formula, symmetry, observed, theory, result
grossular garnet Ca3Al2Si3O12, -, -, DFT (r2SCAN), calculated band gap 5.87 eV
double perovskite barium magnesium tungstate, -, a = 8.098 Å, r2SCAN0, lattice constant a 8.070 Å
wolframite-type magnesium tungstate, P2/c, "bulk modulus = 160 GPa (wolframite, powder, high-pressure x-ray diffraction)", "r2SCAN, under hydrostatic pressure", bulk modulus 151 GPa
B2 IrAl, -, "a = 2.987 Å (B2, Ir-rich, nominal 49 at.% Al, powder metallurgy alloy, XRD)", RPBE, lattice constant a 3.031 Å
Ni2TaAl, Fm-3m, -, DFT (r2SCAN), formation energy -0.47 eV per atom
lithiophilite (lithium manganese phosphate), -, "ordered moment = 5.2 μB (olivine, for Mn, neutron diffraction)", PBE+U, spin moment of Mn 4.26 μB
orthorhombic BaZn2As2, -, "a = 10.01, b = 4.246, c = 10.91 Å (diffraction, on the paper's own axes)", r2SCAN0, lattice constant a 10.022 Å; lattice constant b 4.240 Å; lattice constant c 10.861 Å
CsCl-type CsI, Pm-3m, static permittivity = 6.6 (300 K), revPBE, static dielectric constant 13.7